Computed values

Q: What does PET-OMAD-S (machine-learned potential) give for cubic perovskite BaNbO<sub>3</sub> (under an applied pressure of 15 GPa)?
A: The average volume per atom is 12.6 Å3/atom.
In the lab, BaNbO3 (Pm-3m) at ambient pressure shows a volume of 13.18 Å³/atom (diffraction).

Task: estimate the HSE12s result for MgIn<sub>2</sub>SnN<sub>4</sub> [I-42m, No. 121] (constrained to the MgGa<sub>2</sub>SnN<sub>4</sub> lattice).
Answer: calculated smallest direct gap 2.139 eV